HSE06 hybrid DFT gives orthorhombic Na2AgCl3 (Immm) ((001) in-plane biaxial strain of -1%) a distance from chlorine to the furthest atom in its first coordination sphere of 2.831 angstrom and a lattice strain Δd/d0 of the (001) planes of 0.957 %.
EAM (force field) gives B19 TiAu (Pmma) ((001) in-plane biaxial strain of +1%) a strain energy of 1.523 meV per atom and a ⟨σ∥⟩ (tension positive) of 1.332 GPa.
DFT (PBEsol) gives YInSc2Al2N6 (Cm) (+1.5% shear strain between [001] and [010]) (remark: without LO-TO splitting) a maximum zone-center phonon frequency (no LO-TO splitting) of 666 cm^-1.
HSE06 hybrid DFT gives Mg3N2 (P63/mmc) (-1.5% biaxial strain in the (0001) plane) (remark: without LO-TO splitting) a maximum zone-center phonon frequency (no LO-TO splitting) of 685 cm^-1.
LMBJ predicts that In3AsSb2 (Imm2) has a calculated min. direct gap of 0.195 eV.
HSE06 hybrid DFT gives trigonal Ir2Ga3 (P-3m1) a C33 of 332.4 GPa, a C44 of 47.33 GPa, a VRH Poisson's ratio of 0.354, a longitudinal acoustic velocity (polycrystalline average) of 4.644 km s⁻¹, a shear sound speed (polycrystalline) of 2.209 km s⁻¹ and a θD^el of 295.4 K.
HLE17 predicts that tetragonal Al4N3P (I-42m) has an electron effective mass of 0.29 m0.
r2SCAN meta-GGA gives orthorhombic Cs2Au2Se3S (Amm2) an electron effective mass of 0.60 m0.
MS2 gives cubic TiAuGa (F-43m) a mean atomic volume of 18.3 A^3/atom.
r2SCAN+D3(BJ)-ATM gives trigonal Sn2TiS3Se3 (P3m1) a calculated band gap of 0.49 eV.
PBEsol+DMFT gives orthorhombic Ta5Cu (Cmmm) a highest long-lived on-site d-electron moment in the paramagnetic (PM) phase of 0.009 Bohr magnetons, a maximum instantaneous local moment of a d shell of 0.493 Bohr magnetons and a quasiparticle mass enhancement 1/Z of 1.001.
DFT (PBEsol) predicts that hexagonal TaAuCo (P63/mmc) has a mean atomic volume of 14.7 A^3/atom.
r2SCAN meta-GGA gives chalcopyrite AgGaS2 (I-42d) ((001) in-plane biaxial strain of -1.5%) a min. optical phonon freq. at Γ (imag. as negative) of 33.98 cm^-1, an average high-frequency dielectric constant of 6.288 and a zero-frequency electronic refractive index (directional average) of 2.508. As measured, unstrained AgGaS2 (I-42d) has an electronic permittivity of 5.7 (optical reflectivity). As measured, unstrained AgGaS2 (chalcopyrite, I-42d) has a refractive index of 2.4.
DFT (PBEsol) gives SrSc2O4 (Pnma) an E_f of -3.45 eV per atom.
PET-OMAD-S (machine-learned potential) gives tetragonal Al5P4Sb (I-4m2) a bulk modulus K of 75 GPa.
HSE06 hybrid DFT predicts that tetragonal In2Te5 (I4/m) has a calculated min. direct gap of 1.755 eV.
HSE06 hybrid DFT predicts that orthorhombic TiAl2Si (Cmcm) has a calculated band gap of 0.00 eV.
r2SCAN meta-GGA gives tetragonal BaMgCu (P4/nmm) a min. optical phonon freq. at Γ (imag. as negative) of 44.48 cm^-1.
r2SCAN meta-GGA gives orthorhombic ZrSnGe2O8 (Imm2) (remark: without LO-TO splitting) a maximum zone-center phonon frequency (no LO-TO splitting) of 838 cm^-1.
DFT (PBEsol) gives Na2InPS4 (I-42m) a directionally averaged hole effective mass (harmonic mean) of 1.511 m0.
PET-OMat-S (machine-learned potential) gives monoclinic PbMg2CdZn2Se6 (Cm) a G_VRH of 14.23 GPa, an aggregate Young's modulus Y (VRH) of 37.77 GPa, a highest Gamma-point phonon wavenumber of the calculated cell of 294.4 cm^-1, a VRH Poisson's ratio of 0.327, a longitudinal acoustic velocity (polycrystalline average) of 3.349 km s⁻¹ and a shear sound speed (polycrystalline) of 1.698 km s⁻¹.
HSE06 hybrid DFT gives monoclinic Sn7C (Cm) an E_f of 0.49 eV per atom.
RS-DDH gives monoclinic SrTa2O6 (C2/m) a calculated band gap of 6.73 eV. Measurements on SrTa2O6 (phase not stated) find a band gap of 4.4 eV (powder).
r2SCAN meta-GGA gives orthorhombic Ti3Co (Immm) (remark: without LO-TO splitting) a maximum zone-center phonon frequency (no LO-TO splitting) of 310 cm^-1.
r2SCAN meta-GGA predicts that 15R-SiC (uniaxial strain ∥ [11-20]: +0.8%) has a min. optical phonon freq. at Γ (imag. as negative) of 169.8 cm^-1.
DFT (PBEsol) gives trigonal IrAl3 (P-3m1) a (ρλ)_c of 10.20 10⁻¹⁶ Ω m².
DFT (PBEsol) predicts that orthorhombic CaCdSn2O6 (Imm2) (constrained to the CaMgSn2O6 lattice) has a min. optical phonon freq. at Γ (imag. as negative) of 26.23 cm^-1, an average high-frequency dielectric constant of 4.638 and a zero-frequency electronic refractive index (directional average) of 2.154.
PET-OMat-S (machine-learned potential) predicts that Ca4TeSe3 (Pm-3m) has a mean atomic volume of 28.2 A^3/atom.
revTPSS gives tetragonal YTi2N3 (I4/mmm) (at p = 3 GPa) a mean atomic volume of 11.1 A^3/atom.
PET-OMat-S (machine-learned potential) gives tetragonal Cd2SeS (P-4m2) (4:4 superlattice) (remark: doubtful: the k-mesh, or the interpolation on it, may be too coarse) a lattice thermal conductivity at 300 K, averaged over x, y and z of 6.271 W m⁻¹ K⁻¹, a c-axis phonon thermal conductivity κph at T = 300 K of 5.980 W m⁻¹ K⁻¹ and a directionally averaged lattice thermal conductivity at 300 K without isotope scattering of 6.406 W m⁻¹ K⁻¹.
DFT (PBEsol) gives tetragonal MgHg2Te3 (I-4m2) (remark: doubtful: two programs disagree under PBEsol) a lattice thermal conductivity at 300 K, averaged over x, y and z of 1.109 W m⁻¹ K⁻¹, a lattice thermal conductivity κ⊥ (normal to c) at 300 K of 1.262 W m⁻¹ K⁻¹, a c-axis phonon thermal conductivity κph at T = 300 K of 0.804 W m⁻¹ K⁻¹ and a directionally averaged lattice thermal conductivity at 300 K without isotope scattering of 1.117 W m⁻¹ K⁻¹.
r2SCAN+rVV10 gives monoclinic Hf2TeSe4S2 (C2) a calculated band gap of 1.74 eV.